rhombohedral LiCa2CuSeS2 (R3m, no. 160) | hybrid DFT (HSE06) | computed lowest direct bandgap 3.02 eV
triclinic Bi2WO7 (P-1, no. 2) | r2SCAN+rVV10 | computed lowest direct bandgap 0.80 eV
triclinic Cu2Ge2O5 (P-1, no. 2) | DFT (r2SCAN) | computed lowest direct bandgap 1.09 eV
corundum-type In2O3 (R-3c) | DFT (r2SCAN) | computed lowest direct bandgap 1.84 eV [experiment: In2O3 (bixbyite, Ia-3): band gap 2.9 eV]
ZrSn2O4 (C2/m) | hybrid DFT (HSE06) | computed lowest direct bandgap 2.71 eV | computed SOC-corrected band gap 2.14 eV
cubic SrCaO2 (Fd-3m, no. 227) | DFT (r2SCAN) | computed lowest direct bandgap 3.80 eV
LiCd2GaTe4 (I-42m) | hybrid DFT (HSE06) | computed lowest direct bandgap 2.08 eV | ρ 5.16 g/cm³
monoclinic BiMg2Se3F (P2/c, no. 13), spin-paired calculation | r2SCAN+rVV10 | computed lowest direct bandgap 1.34 eV
triclinic MnCrF7 (P-1, no. 2) | r2SCAN+U+rVV10 | computed lowest direct bandgap 0.82 eV
monoclinic Mo2S5 (C2, no. 5) | r2SCAN+rVV10 | computed lowest direct bandgap 1.71 eV
monoclinic CoTeO4 (P21/c, no. 14) | r2SCAN+U | computed lowest direct bandgap 1.25 eV [experiment: band gap 2.42 eV (dirutile-type monoclinic, optical absorption spectroscopy)]
tetragonal Hf3Pt4Sb4 (I-42m, no. 121) | hybrid DFT (HSE06) | computed lowest direct bandgap 1.88 eV